Calculated properties

With PBE, we obtain for Heusler LuPd2Sn a volume of 19.0 Å³/atom. In experiments on it, the volume is 18.34 Å³/atom (diffraction).
Calculations on LaLuF6 (P21/m) with r²SCAN yield a shear modulus of elasticity of 41 GPa and a tensile modulus of 109 GPa.